DFT results

We ran WC on Hf3Zr2C5 (C2/m) (-0.8% uniaxial strain along [001]) and found that its electronic density of states near the Fermi level (within about 0.2 eV) is 0.144 states/eV per atom.

When TiTaCu₆ (No. 25) is calculated with GGA-PBEsol, the electronic density of states near the Fermi level (within about 0.2 eV) is 0.480 states/eV per atom.

When ordered Si₁.₅Ge₀.₅C (No. 119) is calculated with GGA-PBE, the electronic density of states near the Fermi level (within about 0.2 eV) is 0.201 states/eV per atom.

When Hf₂Ag (No. 139) (pressure: 1.5 GPa) is calculated with RPBE, the electronic density of states near the Fermi level (within about 0.2 eV) is 0.415 states/eV per atom and the mean magnitude of the group velocity on the Fermi surface is 4.507 10⁵ m/s.

When PdNiGe2 (P21/m) (+1% biaxial strain in the (001) plane) is calculated with LAK, the electronic density of states near the Fermi level (within about 0.2 eV) is 0.328 states/eV per atom.

We ran GGA-PBEsol on In (No. 225) and found that its electronic density of states near the Fermi level (within about 0.2 eV) is 0.473 states/eV per atom and its mean magnitude of the group velocity on the Fermi surface is 14.35 10⁵ m/s.

When BaGeO2S (P4/mmm) is calculated with GGA-PBE (remark: doubtful), the electronic density of states near the Fermi level (within about 0.2 eV) is 0.283 states/eV per atom.

We ran LDA on rock-salt ScAs (Fm-3m) and found that its electronic density of states near the Fermi level (within about 0.2 eV) is 0.141 states/eV per atom.

We ran GGA-PBEsol on L11 CoPt (R-3m) and found that its electronic density of states near the Fermi level (within about 0.2 eV) is 1.035 states/eV per atom, its mean magnitude of the group velocity on the Fermi surface is 4.009 10⁵ m/s, its spin polarization P close to the Fermi level is -64.12 %, its maximum site-projected spin moment is 1.848 μ_B and its energy relative to the CsCl-type phase is -133.5 meV atom⁻¹. Experiment gives CoPt (P4/mmm) an ordered moment of 1.7 μB (for Co, on a powder).

When Zn₃SbAs (No. 67) (pressure: 1.5 GPa) is calculated with GGA-PBEsol, the electronic density of states near the Fermi level (within about 0.2 eV) is 0.183 states/eV per atom.

When RuSi₂ (No. 225) (same cell size and shape as CoSi₂) is calculated with r²SCAN, the electronic density of states near the Fermi level (within about 0.2 eV) is 0.579 states/eV per atom.

When PdNi₃GeSi₃ (No. 6) (+1% isotropic strain within the (100) plane) is calculated with WC, the electronic density of states near the Fermi level (within about 0.2 eV) is 0.295 states/eV per atom.